First-principles data

DFT (LDA) predicts that wurtzite ZnO [P63mc] (at 4 GPa) has an atomic volume of 11.0 Å3/atom. As measured, ZnO (P63mc) at ambient pressure has a volume of 11.90 Å³/atom (293 K, diffraction).

DFT-PBEsol predicts that Sr [Fm-3m] has an atomic volume of 51.9 Å3/atom. In the lab, Sr (Fm-3m) shows a volume of 56.32 Å³/atom (diffraction).

AM05 predicts that tetragonal InB2N2P [I-4m2] has an atomic volume of 10.6 Å3/atom.

Stillinger-Weber (force field) predicts that ZnTe [F-43m] (at 2 GPa) has an atomic volume of 27.4 Å3/atom. As measured, ZnTe (F-43m) at ambient pressure has a volume of 28.22 Å³/atom (diffraction).

DFT (LDA) gives rock-salt NbC [Fm-3m] an atomic volume of 10.8 Å3/atom. Experimentally, NbC (Fm-3m) has a volume of 11.16 Å³/atom (diffraction).

vdW-DF-C09 predicts that CsBiSe2 [R-3m] has an atomic volume of 33.0 Å3/atom.

r2SCAN+rVV10 predicts that rock salt MgO has an atomic volume of 9.2 Å3/atom. As measured, MgO (Fm-3m) has a volume of 9.35 Å³/atom (300 K, diffraction).

DFT-r2SCAN gives TaMo [Pm-3m] an atomic volume of 16.7 Å3/atom.